ScGaAl [P4/nmm, no. 129]
functional: r2SCAN-L
electronic density of states near the Fermi level (within about 0.2 eV): 0.661 states/eV per atom

Cd2SiS4 [I-42m, no. 121]
functional: LDA
average volume per atom: 23 Å3/atom

BaFeO3 [Pm-3m, no. 221], -1.5% biaxial strain in the (001) plane
functional: PBEsol
average volume per atom: 12 Å3/atom
lab value: unstrained BaFeO3 (R3m): volume = 13.08 Å³/atom (293 K, diffraction)

La2AgIn3 [P3m1, no. 156], at 3 GPa
functional: r2SCAN+SOC
electronic density of states near the Fermi level (within about 0.2 eV): 0.157 states/eV per atom

3R-tungsten disulfide, +1.2% uniaxial strain along [1-100]
functional: LDA
strain energy per atom: 1.833 meV/atom
stress along the uniaxial loading direction (positive for tension): 2.882 GPa

LaPdSi [P-6m2, no. 187]
functional: vdW-DF-cx
remark: doubtful: it relaxed to a cell whose proportions differ from the given one's by over 8%
formation energy per atom: -0.9 eV atom⁻¹

LiLu2NbO6 [R3]
functional: r2SCAN
formation energy per atom: -3.3 eV atom⁻¹

Ca2AuBi [Fm-3m, no. 225], -2.25% biaxial strain in the (001) plane
functional: HSE06
remark: doubtful: the gap is so narrow that the bands may be crossed or inverted
calculated min. direct gap: 0.038 eV

niobium (Nb) [Im-3m, no. 229], -1% biaxial strain in the (001) plane
functional: SevenNet-0 (machine-learned potential)
average volume per atom: 18 Å3/atom
lab value: unstrained Nb (Im-3m): volume = 18.07 Å³/atom (diffraction)

Cu2SnCl6 [R3, no. 146], -3% biaxial strain in the (0001) plane
functional: RS-DDH
calculated min. direct gap: 2.645 eV

aluminum antimonate (AlSbO4) [P2/c, no. 13]
functional: PBEsol
average high-frequency dielectric constant: 4.188
mean long-wavelength refractive index: 2.046

HgSe [Pnma]
functional: rVV10
average volume per atom: 29 Å3/atom
lab value: HgSe (F-43m): volume = 27.98 Å³/atom (diffraction)

Ti2Ru4IrAl3 [P4mm, no. 99]
functional: HSE06
calculated energy band gap: 0.0 eV

LuO [P63/mmc], on the lattice of ScO
functional: r2SCAN
electronic density of states near the Fermi level (within about 0.2 eV): 0.253 states/eV per atom
direction-averaged Drude plasma frequency: 5.244 eV
unscreened plasma energy in the basal plane: 3.494 eV
Drude plasma frequency for light polarized along c: 7.622 eV
direction-averaged resistivity scaling figure of merit (ρ0λ): 12.69 10⁻¹⁶ Ω m²
ρ0λ within the basal plane: 28.70 10⁻¹⁶ Ω m²

InAlB2N4 [Pm]
functional: revPBE0
calculated energy band gap: 4.2 eV

Zr2SiN [R-3m, no. 166], on the lattice of Zr2AlN
functional: PBEsol
electronic density of states near the Fermi level (within about 0.2 eV): 0.452 states/eV per atom
mean Fermi velocity ⟨vF⟩: 5.817 10⁵ m/s

InAl2P2As [P3m1, no. 156], +3% biaxial strain in the (10-10) plane
functional: r2SCAN
unit-cell parameter c: 10.18 Å
density: 3.547 g/cc
mean nearest-neighbor separation: 2.460 Å
shortest As–neighbor distance in the first coordination shell: 2.490 Å
longest As–X distance (X = first-shell neighbor): 2.584 Å
εzz (z normal to the (10-10) plane): -1.894 %

Zn2Ge2Bi3As [C2, no. 5]
functional: PBEsol
θD from the mean sound velocity: 188.0 K

AgInSSe [Cc, no. 9]
functional: LDA
average volume per atom: 25 Å3/atom

CaMgSi2P4 [I-4]
functional: LDA
remark: doubtful
average high-frequency dielectric constant: 10.04
mean long-wavelength refractive index: 3.168

CoNi2MgC [P4/mmm]
functional: PBEsol
electronic density of states near the Fermi level (within about 0.4 eV): 0.645 states/eV per atom
maximum zone-centre phonon frequency ω_max of the modelled cell: 814.4 cm⁻¹
mixing energy relative to Co3MgC and Ni3MgC in the Pm-3m structure: -9.152 meV/atom

ordered Cs0.75Rb0.25Br [Cmmm, no. 65], +2% uniaxial strain along [001]
functional: r2SCAN
lowest zone-center optical phonon frequency (negative if imaginary): 23.54 cm⁻¹
average high-frequency dielectric constant: 2.432
mean long-wavelength refractive index: 1.559

TaMo3Au2 [Amm2, no. 38]
functional: PET-OMat-S (machine-learned potential)
average volume per atom: 17 Å3/atom

Si2ClF5 [I4mm]
functional: HSE06
formation energy per atom: -2.5 eV atom⁻¹

MgNaAgSnS4 [I-4], +0.8% uniaxial strain along [001]
functional: PBEsol
remark: without LO-TO splitting
highest Γ-point phonon frequency: 344 cm⁻¹

NaScSTe [Cc, no. 9]
functional: PET-MAD-S 1.6+D3(BJ) (machine-learned potential)
bulk modulus B0: 34 GPa

BeTlAlSe4 [I-4, no. 82]
functional: BEEF-vdW
formation energy per atom: -0.6 eV atom⁻¹

RhCuTe4 [P2/m], -0.8% uniaxial strain along [100]
functional: HSE06
electronic density of states near the Fermi level (within about 0.2 eV): 0.230 states/eV per atom

SrMgCu [P4/nmm, no. 129]
functional: rev-vdW-DF2
electronic density of states near the Fermi level (within about 0.2 eV): 0.668 states/eV per atom

VTi2SiC4 [P3m1, no. 156], -1.5% uniaxial strain along [11-20]
functional: GFN1-xTB (tight binding)
average volume per atom: 11 Å3/atom

NbVB4 [Pmmm, no. 47], 1 + 1 superlattice
functional: PET-OMAD-S (machine-learned potential)
formation energy per atom: -0.8 eV atom⁻¹

Hf4N3 [I4/mmm], on the lattice of Nb4N3
functional: r2SCAN
e-ph resistivity at room temperature (I ∥ ab): 37.01 μΩ·cm
c-axis resistivity due to electron-phonon scattering at room temperature: 32.71 μΩ·cm
electron-phonon coupling parameter: 0.775
conduction-electron mean free path at room temperature: 4.305 nm